Q: What does HSE06 hybrid DFT give for Sc4AsSb2Bi [P2/m] (remark: doubtful: it includes the strain energy of another functional's geometry)?
A: The formation energy is -1.15 eV/atom.

Q: What does HSE06 hybrid DFT give for HfNiSi2 [Cmcm]?
A: The formation energy is -0.71 eV/atom.

Q: What does DFT (PBEsol) give for PdNi7Si8 [Cm]?
A: The formation energy is -0.58 eV/atom.

Task: estimate the PET-MAD-S 1.6 (machine-learned potential) result for Mg2Pb2P3As [C2].
Answer: formation energy -0.22 eV/atom

Q: What does OFR2 give for Pd6CoAl2 [Fmmm] (remark: doubtful: it includes the strain energy of another functional's geometry)?
A: The formation energy is -0.51 eV/atom.

Q: What does HSE06 hybrid DFT give for Ni4Au3 [I4/mmm] (remark: doubtful: it includes the strain energy of another functional's geometry)?
A: The formation energy is 0.02 eV/atom.

Q: What does HSE06 hybrid DFT give for ScNbO4 [P-4m2]?
A: The formation energy is -3.13 eV/atom.

Q: What does DFT (PBEsol) give for Al7P2As3Sb2 [R3m]?
A: The formation energy is -0.33 eV/atom.

Task: estimate the DFT-LDA result for Mg2Zn2S3Se [R3m].
Answer: formation energy -1.10 eV/atom

Q: What does DFT (PBEsol) give for Ca3Ag2AsP3 [Cm]?
A: The formation energy is -0.71 eV/atom.

Task: estimate the PET-OMat-S (machine-learned potential) result for Tl2BaPb2Te4 [C2/m].
Answer: formation energy -0.60 eV/atom

Q: What does DFT-LDA give for ordered InSe1.25S0.75 [Cm] (Cm ordered phase, 33% dissimilar pairs) (remark: doubtful: it includes the strain energy of another functional's geometry)?
A: The formation energy is -0.44 eV/atom.

Q: What does DFT (PBEsol) give for PbVS3 [Cmc21] (ferromagnetic)?
A: The formation energy is -0.63 eV/atom.

Task: estimate the MS-PBEl result for PtSbSe [Pmn21].
Answer: formation energy -0.39 eV/atom

Task: estimate the r2SCAN meta-GGA result for TaRuNi4 [F-43m].
Answer: formation energy -0.19 eV/atom

Task: estimate the DFT (PBEsol) result for PuGa2 [P6/mmm].
Answer: formation energy -0.51 eV/atom
In the lab, it shows a formation enthalpy of -189.9 kJ/mol, or -0.6562 eV/atom (solution calorimetry).

Task: estimate the rVV10 result for C10Br8 [P21/c].
Answer: formation energy 0.06 eV/atom

Task: estimate the PET-OMat-S (machine-learned potential) result for Ta2W3Sn [Cmmm].
Answer: formation energy 0.18 eV/atom

Task: estimate the DFT (PBEsol) result for Y4Cu4Se3STe4 [Pm].
Answer: formation energy -1.03 eV/atom

Q: What does AM05 give for Ca4RhSn3 [Pmm2] (remark: doubtful: it includes the strain energy of another functional's geometry)?
A: The formation energy is -0.55 eV/atom.

Task: estimate the RPA@r²SCAN result for Nb2PtPd3 [Pmm2].
Answer: formation energy -0.55 eV/atom

Q: What does PET-OMat-S (machine-learned potential) give for CdHgZn2S4 [Ama2]?
A: The formation energy is -0.58 eV/atom.

Q: What does HSE06 hybrid DFT give for Ta2RuSi2 [P4/mbm] (remark: doubtful: it includes the strain energy of another functional's geometry)?
A: The formation energy is -0.72 eV/atom.

Q: What does HSE06 hybrid DFT give for Ca2In6SiGe [Amm2] (remark: doubtful: it includes the strain energy of another functional's geometry)?
A: The formation energy is -0.13 eV/atom.

Q: What does SevenNet-l3i5 (machine-learned potential) give for Rh3PtCu3 [R3m]?
A: The formation energy is 0.02 eV/atom.

Task: estimate the vdW-DF-cx result for SbGaO3 [Pnma] (remark: doubtful: it includes the strain energy of another functional's geometry).
Answer: formation energy -1.62 eV/atom

Task: estimate the DFT (PBEsol) result for Mn5Ga2C3 [R-3m].
Answer: formation energy -0.16 eV/atom

Q: What does SevenNet-0 (machine-learned potential) give for SnGe2Pb2 [Imm2] (remark: doubtful: it relaxed to a cell whose proportions differ from the given one's by over 8%)?
A: The formation energy is 0.18 eV/atom.

Q: What does MACE-MPA-0 (machine-learned potential) give for ordered Zr0.75Ti0.25Sb [P-3m1]?
A: The formation energy is -0.60 eV/atom.

Task: estimate the DFT-LDA result for MnPtS2 [R-3m] (remark: doubtful: it includes the strain energy of another functional's geometry).
Answer: formation energy -0.53 eV/atom

Q: What does OFR2 give for Cr4Mg [I4/m]?
A: The formation energy is 0.37 eV/atom.

Q: What does PET-OMat-S (machine-learned potential) give for In3Te4 [C2/m]?
A: The formation energy is -0.26 eV/atom.